Computed values

Cs₄MoWO₄S₄ (space group C2, #5); hybrid DFT (HSE06); volume: 30.6 A^3/atom
PtAu₂Zn (space group P4/mmm, #123); DFT (r2SCAN); formation enthalpy: -0.26 eV atom⁻¹
CuAu-ordered Ga₀.₅Al₀.₅N (space group P4̄m2, #115), 4 GPa; DFT (LDA); calculated direct band gap: 3.160 eV
HfTiWN₃ (space group I4mm, #107); MACE-MPA-0 (machine-learned potential) (remark: without LO-TO splitting); highest-frequency Γ mode without LO–TO splitting: 599 cm-1
NiInGe (space group F-43m); DFT-PBEsol; C44: 28.97 GPa; Drude plasma energy ħω_p averaged over directions: 6.731 eV; ρ × λ (directional average): 10.50 10⁻¹⁶ Ω m²; ν_H: 0.353; longitudinal sound velocity v_l (polycrystalline): 4.329 km/s; polycrystalline transverse sound velocity: 2.063 km/s
MgZn6Se5Te2 (space group R3m); r²SCANh+SOC; calculated band gap E_g: 1.04 eV
Ag₂Al (space group I4/mmm, #139); vdW-DF3-opt2; electronic DOS in a window of about ±0.2 eV centered on the Fermi energy: 0.239 states/eV per atom; avg. Fermi velocity v_F: 11.40 10⁵ m/s
Pb2MgSSe2 (space group Imm2), -0.75% uniaxial strain along [100]; DFT (r2SCAN); cell parameter a: 4.061 Å; length of lattice vector b: 5.961 Å; cell length c: 12.65 Å; mass density: 6.816 g/cc; average nearest-neighbor distance: 2.827 Å; distance from sulfur to the closest atom in its first coordination shell: 2.642 Å
Ag₃Pd (space group I4/mmm, #139); PET-OMat-S (machine-learned potential); formation enthalpy: -0.07 eV atom⁻¹
HfSnS₂Te₂ (space group P3m1, #156); DFT (LDA); electronic DOS in a window of about ±0.2 eV centered on the Fermi energy: 0.229 states/eV per atom
MgHfO3 (space group R3c); HISS; volume: 11.3 A^3/atom
Zn₅S₂SeTe₂ (space group Cm, #8); DFT (r2SCAN); formation enthalpy: -0.75 eV atom⁻¹
ordered AlTe₀.₅Se₀.₅ (space group R3m, #160); rev-vdW-DF2 (remark: doubtful); m_e*: 0.42 m_0
Sc₅TiW₂Zn₄ (space group I4mm, #107); r²SCAN+D3(BJ)-ATM (remark: doubtful: the cell and its end members may not have kept one structure); ΔH_mix relative to Ti₃WZn₂ (P4/mmm) and Sc₃WZn₂ (P4/mmm): -16.25 meV atom⁻¹
CaCd₂Ga₂N₄ (space group Cm, #8), constrained to the CaMg₂Ga₂N₄ lattice; LMBJ; calculated band gap E_g: 1.72 eV
MgZn₂WO₆ (space group R3, #146); M06-SX; calculated direct band gap: 5.070 eV
SrNiAgGa (space group R3m, #160), constrained to the SrNiCuGa lattice; MACE-MPA-0 (machine-learned potential); wavenumber of the lowest-lying optical phonon at the Brillouin zone centre (negative if imaginary): 83.04 cm-1
Pb₄SnSe₅ (space group C2/m, #12); hybrid DFT (HSE06); mass density: 7.697 g/cc; average nearest-neighbor distance: 3.052 Å; cell parameter a: 14.40 Å; length of lattice vector b: 4.342 Å; cell length c: 10.64 Å; β (conventional cell): 119.5 °
LiZnCl₃ (space group Cmc2₁, #36); HSE06+D3(BJ); calculated direct band gap: 5.867 eV
ZnGaPO (space group Pca21); MACE-MPA-0 (machine-learned potential); volume: 15.9 A^3/atom
Ti₂TaAl₉ (space group Fmmm, #69); DFT (r2SCAN); electron-phonon coupling parameter: 0.151; mean free path l_e of conduction electrons at 300 K: 16.38 nm
W₄Nb₂C₃Si₃ (space group P3m1, #156); LDA (VWN); electronic DOS in a window of about ±0.4 eV centered on the Fermi energy: 0.461 states/eV per atom
As4S3O (space group P1), -1.5% biaxial strain in the (001) plane; PET-OMAD-S+D3(BJ) (machine-learned potential); total energy per atom referenced to zero strain: 2.466 meV atom⁻¹; mean in-plane stress σ_∥ (positive = tensile): -1.417 GPa
RbK₂InCl₄ (space group P2/m, #10); PET-OMAD-S (machine-learned potential); volume: 31.6 A^3/atom
ZnS (space group P3m1, #156), under biaxial strain of -1% in the (101̄0) plane; DFT (LDA); volume: 18.5 A^3/atom; vs experiment: unstrained ZnS (P63mc): volume = 19.81 Å³/atom (diffraction)
Ti₂PdNi₃Al₂ (space group P4̄m2, #115); DFT-PBEsol; volume: 13.0 A^3/atom
Ti₄NiPd (space group P4/mmm, #123); r²SCAN+rVV10; formation enthalpy: -0.38 eV atom⁻¹
Sc₂RhZn₃ (space group R3̄m, #166); DFT-PBEsol; formation enthalpy: -0.53 eV atom⁻¹
half-Heusler HfCoBi (space group F4̄3m, #216); N12 (remark: without LO-TO splitting); highest-frequency Γ mode without LO–TO splitting: 223 cm-1
Ti₂ZnGe (space group I4/mmm, #139); WC+SOC; electronic DOS in a window of about ±0.2 eV centered on the Fermi energy: 0.714 states/eV per atom; avg. Fermi velocity v_F: 3.394 10⁵ m/s
Zr₂PdAl₃ (space group R3̄m, #166); hybrid DFT (HSE06); electronic DOS in a window of about ±0.2 eV centered on the Fermi energy: 0.591 states/eV per atom
LaBrI2 (space group Cmcm); rVV10; calculated band gap E_g: 2.12 eV